optB86b-vdW run on monoclinic Na2YAsO4 (P2/m, #10) finished: V/N = 13.0 Å^3/atom
r2SCAN run on TaNbAs4 (Cm), -3% uniaxial strain along [001] finished: V/N = 17.8 Å^3/atom
HSE06 run on orthorhombic Nb5Cr (Cmmm, #65), at a pressure of 20 GPa finished: V/N = 15.3 Å^3/atom
PET-OMAD-S+D3(BJ) (machine-learned potential) run on BaSiP2O8 (C2/m), -3% uniaxial strain along [010] finished: V/N = 12.1 Å^3/atom
SevenNet-0 (machine-learned potential) run on ZrMnCoGe (F-43m), -3% biaxial strain in the (001) plane finished: V/N = 14.5 Å^3/atom
PET-MAD-S 1.6 (machine-learned potential) run on tetragonal Ca3MgRh4N4 (I-42m, #121) finished: V/N = 15.0 Å^3/atom
HSE06 run on Ca2IrGaN (P4/mmm) finished: V/N = 19.1 Å^3/atom
HISS+SOC run on L12 TaRh3 (Pm-3m), +2.4% uniaxial strain along [001] finished: V/N = 14.3 Å^3/atom [measured: unstrained TaRh3 (Pm-3m): volume = 14.38 Å³/atom (diffraction)]
PBEsol run on tetragonal MgPtPd2 (P4/mmm, #123), (001) plane strained biaxially by -2% finished: V/N = 14.7 Å^3/atom
optPBE-vdW run on SrAg2GaSi (C2) finished: V/N = 22.2 Å^3/atom
HSE06 run on hexagonal ZrPtGa (P6_3/mmc, #194) finished: V/N = 17.1 Å^3/atom
MEAM (force field) run on VPt (P4/mmm), +1% uniaxial strain along [001] finished: V/N = 14.1 Å^3/atom [measured: unstrained VPt (P4/mmm): volume = 14.08 Å³/atom (diffraction)]
r2SCAN run on Rb2Mg2PAs (P4mm) finished: V/N = 27.7 Å^3/atom
PET-MAD-S 1.6 (machine-learned potential) run on tetragonal Rb2Ca2AsSb (P4mm, #99) finished: V/N = 37.8 Å^3/atom
PET-OMat-S (machine-learned potential) run on NiCo2Ga3 (P4/mmm) finished: V/N = 12.1 Å^3/atom
r2SCAN run on Mg2SSe (R-3m) finished: V/N = 18.9 Å^3/atom
r²SCAN+SOC run on hexagonal Hf2CuC (P6_3/mmc, #194) finished: V/N = 15.3 Å^3/atom
r2SCAN run on TiV3 (P4/mmm) finished: V/N = 14.1 Å^3/atom
TPSS run on CdZrNi2 (P4/mmm) finished: V/N = 15.7 Å^3/atom
HSE06 run on monoclinic InB3P2Sb2 (C2, #5) finished: V/N = 17.5 Å^3/atom
r2SCAN run on B2 YAl finished: V/N = 23.4 Å^3/atom
PBEsol run on tetragonal Ca2BeN2 (I4/mmm, #139) finished: V/N = 14.2 Å^3/atom
PET-OMat-S (machine-learned potential) run on cubic Be2Au (Fd-3m, #227) finished: V/N = 11.1 Å^3/atom
r²SCAN+SOC run on rhombohedral In2NSb (R3m, #160) finished: V/N = 24.1 Å^3/atom